Task: estimate the G₀W₀@r²SCAN, plus r²SCAN's shift by spin-orbit coupling result for monoclinic Cu2GeS3 [Cc] (on the r2SCAN structure).
Answer: calculated direct gap E<sub>g</sub>^dir 1.02 eV
Experimentally, Cu2GeS3 (Cc) has a band gap of 1.59 eV (exciton photoluminescence).